| crystal | space group | case | measured | method | remark | result |
|---|---|---|---|---|---|---|
| Ti3Ag | P63/mmc | - | Ti3Ag (P4/mmm): volume 17.31 Å³/atom (diffraction) | PET-OMAD-S (machine-learned potential) | - | cell volume per atom 16.5 Å3/atom |
| Nb2MnCoSb2 | R3m | neutral Mn-on-Co antisite, 24-atom cell | - | DFT-PBE | doubtful: the moment doesn't fit the electron count, so bands are partly filled on this k-mesh | calculated gap between the highest occupied and lowest unoccupied levels 0.000 eV |
| Ga3Al2As3Sb2 | I-4m2 | (100) surface, 8.4 Å film | - | DFT-PBE | - | mean NN distance 2.520 Å; z_max − z_min of the slab's atomic positions 7.283 Å; shortest interatomic distance 2.458 Å |
| ordered MoSSe₀.₅Te₀.₅ | P3m1, No. 156 | neutral S antisite on the Se site (S_Se), under -3% of biaxial strain in the (0001) plane, 24-atom cell | - | HSE06@PBE | - | calculated largest eigenvalue gap in the neighborhood of the Fermi level 1.044 eV; calculated gap between the highest occupied and lowest unoccupied levels 1.044 eV |